Simulation summary

C15 ZrCo2 (Fd-3m), +1% biaxial strain in the (001) plane by EAM (force field) -> volume 14 Å³/atom; vs observed: unstrained ZrCo2 (Fd-3m): volume 13.89 Å³/atom (diffraction)
Mn4Fe2GeSi (P-4m2), -3.6% biaxial strain in the (001) plane by DFT-PBEsol (remark: doubtful) -> volume 11 Å³/atom
FeCoSn (No. 156) by DFT-PBEsol -> volume 13 Å³/atom
B2 FeAl by EAM (force field) -> volume 13 Å³/atom; vs observed: volume 12.32 Å³/atom (diffraction)
Hf2Sn3S6Se4 (No. 156), at 1 GPa by SCAN+rVV10 -> volume 23 Å³/atom
Br (No. 12), at 2 GPa by PBEsol+D3(BJ) -> volume 26 Å³/atom; vs observed: Br (Cmce) at ambient pressure: volume 32.25 Å³/atom (80 K, diffraction)
MgScInSiO6 (No. 146) by MACE-MPA-0 (machine-learned potential) -> volume 11 Å³/atom
Si2HCl5 (P21/c) by r2SCAN+D3(BJ) -> volume 26 Å³/atom
TaNbN2 (No. 44), -1% biaxial strain in the (001) plane by PET-OMAD-S+D3(BJ) (machine-learned potential) -> volume 10 Å³/atom
PtCo2Ge2 (No. 127) by DFT-r2SCAN -> volume 13 Å³/atom
Ag9Cu (No. 83) by DFT-PBEsol -> volume 16 Å³/atom
CsK3Cl8F4 (No. 139) by DFT-HSE06 -> volume 27 Å³/atom
AgCd2AlSe4 (P1), P1 order with 50% unlike pairs by DFT-HSE06 -> volume 27 Å³/atom
Ca2Ir4InGe3 (P-4m2), -3.6% uniaxial strain along [001] by MACE-MPA-0 (machine-learned potential) -> volume 19 Å³/atom
Zr2VN3 (No. 71), +1% uniaxial strain along [100] by DFT-PBEsol -> volume 11 Å³/atom
AgNi3Cu3Al (No. 160) by MACE-MPA-0 (machine-learned potential) -> volume 13 Å³/atom
Bi8Te3 (No. 166), -1% biaxial strain in the (0001) plane by DFT-PBEsol -> volume 34 Å³/atom
Ni2AuAgPb4 (No. 10) by DFT (LDA) -> volume 21 Å³/atom
CoRu2Sb (No. 225), +2% biaxial strain in the (111) plane by rVV10 -> volume 15 Å³/atom
VFeCo6 (P-6m2) by DFT-r2SCAN (remark: doubtful) -> volume 11 Å³/atom
Ba3Bi2O7 (No. 139), +2% biaxial strain in the (001) plane by DFT-PBEsol -> volume 18 Å³/atom
CoCrCl6 (No. 148) by DFT-r2SCAN -> volume 20 Å³/atom
VNiSi (No. 62), -2.4% uniaxial strain along [001] by DFT-r2SCAN -> volume 12 Å³/atom
La2CoCrO6 (No. 148) by DFT-PBEsol -> volume 11 Å³/atom